Computed values

## LaAgV2O6 (P4/mmm)
MACE-MPA-0 (machine-learned potential) results
C$_{44}$: 65.13 GPa
Poisson's ratio (Hill): 0.353
polycrystalline longitudinal elastic wave velocity v$_l$: 6.511 km s⁻¹
aggregate shear-wave velocity V$_S$: 3.104 km s⁻¹
Θ$_D$ (elastic): 455.4 K

## Ba$_3$Sn$_2$ (P4$_3$2$_1$2, no. 96), uniaxial strain ∥ [001]: -1%
HSE06@PBE results
calculated lowest direct band-gap energy E$_{dir}$: 0.999 eV

## Nb$_7$MoN$_8$ (Pmm2, no. 25), +1.6% isotropic strain within the (010) plane
r2SCAN meta-GGA results
calculated band-gap energy: 0.0 eV

## Co$_4$GeSi$_3$ (R3, no. 146)
PET-OMAD-S+D3(BJ) (machine-learned potential) results
mean atomic volume: 11 Å3/atom

## molybdenum diselenide, two-dimensional structure, in-plane strain: +3%, biaxial
GFN1-xTB (tight binding) results
strain energy E$_s$: 16.66 meV atom⁻¹
average in-plane stress (tensile positive): 2.583 N/m

## CdSnO$_2$ (P4mm, no. 99)
vdW-DF results
E$_{form}$: -1.1 eV atom⁻¹

## magnesium fluoride (Imma, no. 74), Imma input geometry
DFT (PBE) results
lattice constant a: 3.905 Å
cell length b: 6.386 Å
lattice parameter c: 8.961 Å
ρ: 1.852 g/cc
mean NN distance: 1.923 Å
shortest Mg–X distance (X any atom): 1.882 Å
experimental value: MgF2 (P42/mnm): density = 3.148 g/cm³ (theoretical density)

## L12 Fe$_3$Ga, uniaxial strain ∥ [001]: +1.5%
PET-OMat-S (machine-learned potential) results
mean atomic volume: 12 Å3/atom
experimental value: unstrained Fe3Ga (Pm-3m): volume = 12.45 Å³/atom (diffraction)

## xanthoconite (silver thioarsenite), uniaxial strain ∥ [001]: -3%
r2SCAN meta-GGA results
lattice constant a: 12.04 Å
cell length b: 6.444 Å
lattice parameter c: 16.45 Å
ρ: 5.446 g/cc
mean NN distance: 2.360 Å
min. Ag–1NN distance: 2.457 Å
experimental value: Ag3AsS3 (C2/c): a = 12.02, b = 6.262, c = 17.08 Å (structure refinement, on the paper's own axes); unstrained Ag3AsS3 (xanthoconite, C2/c): density = 5.5 g/cm³

## AsSbSeTe2 (R3m)
vdW-DF-C09 results
remark: doubtful: the gap is so narrow that the bands may be inverted
hole effective mass (harmonic mean over directions): 0.102 m_e

## EuGa$_2$S$_2$Se$_2$ (Pm, no. 6), -1.5% isotropic strain within the (001) plane
PET-OMat-S (machine-learned potential) results
mean atomic volume: 25 Å3/atom

## 2H-tungsten ditelluride
PBE0 results
calculated band-gap energy: 1.9 eV
experimental value: WTe2 (1T', 6-layer polytype): band gap = 0.06 eV (quantum spin Hall monolayer on bilayer graphene/6H-SiC, scanning tunneling spectroscopy)

## HfSnO4 (Pmmn), at 8 GPa
GLLB-SC results
calculated lowest direct band-gap energy E$_{dir}$: 4.385 eV

## SbSeS (C2/m, no. 12)
PBE+D3(BJ) results
min. Se–1NN distance: 2.389 Å
longest Se bond length in the first coordination shell: 2.823 Å

## Pb$_2$HfTiO$_6$ (I4/m, no. 87), -1.6% isotropic strain within the (001) plane
HSE06 hybrid DFT results
calculated band-gap energy: 3.3 eV

## zinc-blende cupric oxide
DFT (PBEsol) results
ρ: 5.970 g/cc
mean NN distance: 1.930 Å
lattice constant a: 4.456 Å
⟨d⟩ from the O site to its 4 NNs: 1.930 Å
experimental value: CuO (tenorite, C2/c): density = 6450 kg/m³

## LiTiV$_2$O$_6$ (Cm, no. 8)
rev-vdW-DF2 results
maximum local spin moment: 1.438 Bohr magnetons

## matlockite (PbFCl)
r2SCAN+rVV10 results
remark: doubtful
hole effective mass (harmonic mean over directions): 0.934 m_e

## ScAlN$_2$ (R$\bar{3}$m, no. 166), uniaxial strain ∥ [11$\bar{2}$0]: +3%
PET-OMat-S (machine-learned potential) results
mean atomic volume: 10 Å3/atom

## 21R-SiC (R3m)
non-SCC DFTB (tight binding) results
E − E(P63mc, form 1): 0.57 meV atom⁻¹

## CrI3, sheet, +3% biaxial strain in its plane
DFT (PBE) results
ionisation energy: 5.6 eV

## Be$_2$Zn$_2$S$_3$Se (P3m1, no. 156)
DFT (PBE) results
hole effective mass (harmonic mean over directions): 0.412 m_e

## vanadium diselenide (P$\bar{3}$m1, no. 164)
SevenNet-l3i5 (machine-learned potential) results
remark: doubtful: it includes the strain energy of another functional's geometry
E$_{form}$: -0.6 eV atom⁻¹

## tin selenide, two-dimensional structure, in-plane strain: +1.2%, biaxial
r2SCAN meta-GGA results
ionisation energy: 4.9 eV